DFT-r2SCAN run on Sn₂PdNa₂ (I4₁/a) finished: mean atomic volume = 23 Å^3/atom
DFT-r2SCAN run on ScNaSe₂ (P2₁/m) finished: mean atomic volume = 23 Å^3/atom
r2SCAN+D4 run on IrAsTe (P213) finished: ρ_calc = 11.10 g/cm^3, E_hull (compound itself excluded from the hull) = -63 meV/atom [lab value: IrAsTe (pyrite type, Pa-3): density = 11.19 g/cm³ (298 K, X-ray density)]
G0W0@r2SCAN (with r2SCAN's spin-orbit coupling added) run on Hf₂SrBaO₆ (I4̄2m) finished: calculated minimum direct band gap (G0W0+SOC) = 6.04 eV, calculated minimum direct gap minus fundamental gap from G0W0 with spin-orbit coupling = 0.03 eV
DFT-HSE06 run on 3R-zirconium dichloride finished: calculated E_gap = 1.4 eV
DFT-r2SCAN run on NaOH (sodium hydroxide) (Cmcm) finished: bulk modulus B0 = 44 GPa
DFT-PBEsol run on β-silicon nitride finished: mean atomic volume = 10 Å^3/atom [lab value: volume = 10.39 Å³/atom (150 K, diffraction)]
DFT-r2SCAN run on SrPt2Zn3 (P6/mmm) finished: mean atomic volume = 18 Å^3/atom
r2SCAN+rVV10 run on Bi₂Pb₂Pt₃La₂ (P4̄m2) finished: formation energy per atom = -0.8 eV/atom
DFT-HSE06 run on GeO₂ (germanium dioxide) (P2/m) finished: calculated E_gap = 3.8 eV [lab value: GeO2 (rutile, P42/mnm): band gap = 4.68 eV]
DFT-HSE06 run on TaKS₃ (Pnma) finished: calculated E_gap = 1.6 eV
DFT-r2SCAN run on MnSrN (P4₂/mmc) finished: magnetic moment = 0.0 Bohr magnetons per atom
r2SCAN+rVV10 run on KOs2P2 (I4/mmm) finished: formation energy per atom = -0.4 eV/atom
DFT-r2SCAN run on WIn₂O₆ (P4₂/mnm) finished: magnetic moment = 0.0 Bohr magnetons per atom
DFT-PBE run on SnIrHf (P6̄2m) finished: magnetic moment = 0.0 Bohr magnetons per atom
DFT-r2SCAN run on AlCu₃Li₂ (P3̄m1) finished: ρ_calc = 5.19 g/cm^3, E_hull (compound itself excluded from the hull) = 38 meV/atom, cohesive energy = 3.18 eV/atom, DOS at EF = 0.28 per eV per atom
r2SCAN+rVV10 run on VOF₂ (vanadium oxydifluoride) (Cc) finished: maximum local magnetic moment = 0.72 μB, Js = 0.00 T, energy gain of the FM state over the most stable alternative spin configuration = -3 meV per magnetic atom
DFT-PBE run on Ir₂U (Fd3̄m) finished: mean atomic volume = 18 Å^3/atom [lab value: volume = 17.64 Å³/atom (diffraction)]
r2SCAN+D4 run on AgLiTe₂F₁₀ (C2/c) finished: ρ_calc = 4.74 g/cm^3
an optimally tuned hybrid with spin-orbit coupling run on Cs₂Se (cesium selenide) (Fm3̄m) finished: calculated E_gap = 3.8 eV
DFT-r2SCAN run on GaV₆Sb (Pm3̄) finished: mean atomic volume = 14 Å^3/atom
DFT-PBE run on Rh₂Ni₆Mo (P3̄1m) finished: maximum local magnetic moment = 0.13 μB, Js = 0.09 T, absolute DOS spin polarization at EF = 13 %, energy gain of the FM state over the most stable alternative spin configuration = 0.2 meV per magnetic atom
the learned potential PET-OMATPES, at its own relaxed structure and not DFT's run on Zr₂NiS₃ (P6₃/mmc) finished: mean atomic volume of the MLFF-optimized structure = 19.04 Å^3/atom, formation energy from a machine learning potential at its own optimized geometries = -1.393 eV/atom, energy relative to competing phases from a machine-learning potential at its own optimized geometries = 154 meV/atom
DFT-r2SCAN run on HfSrF₄ (I4/mcm) finished: maximum local magnetic moment = 0.06 μB, Js = 0.00 T, absolute DOS spin polarization at EF = 10 %, energy gain of the FM state over the most stable alternative spin configuration = 30 meV per magnetic atom